{"formula": "scandium chromium tantalum nitride Sc2CrTaN4", "sg": "P63/mmc", "xc": "r2SCAN", "mean atomic volume [Å^3/atom]": 10.3}
{"formula": "Cd1 Cl4 O2 V2", "sg": "P21/c", "xc": "r2SCAN+rVV10", "mean atomic volume [Å^3/atom]": 19.6}
{"formula": "Zr2WRe3", "sg": "P63/mmc", "xc": "PBE", "mass density [g cm⁻³]": 14.32, "formation energy with respect to competing phases [meV/atom]": 1, "cohesion energy [eV atom⁻¹]": 7.69, "N(EF) [per eV per atom]": 0.98}
{"formula": "potassium titanium copper arsenide KTiCuAs2", "sg": "I-4m2", "xc": "r2SCANh", "net magnetization [μ_B/atom]": 0.00}
{"formula": "sodium indium fluoride NaInF4", "sg": "P3", "xc": "r2SCAN", "net magnetization [μ_B/atom]": 0.00}
{"formula": "thallium manganese oxide TlMn3O6", "sg": "C2/m", "xc": "HSE06", "computed electronic band gap [eV]": 1.95}
{"formula": "Br1 Ga1 Te1", "sg": "Pnnm", "xc": "r2SCAN+rVV10", "mass density [g cm⁻³]": 4.98, "formation energy with respect to competing phases [meV/atom]": -48, "cohesion energy [eV atom⁻¹]": 3.01, "experiment": "Br1 Ga1 Te1 (phase not stated): density = 4.83 g/cm³"}
{"formula": "Ba1 Bi1 I1 O2", "sg": "Cmcm", "xc": "r2SCAN+rVV10", "mean atomic volume [Å^3/atom]": 24.8, "experiment": "volume = 24.69 Å³/atom (diffraction)"}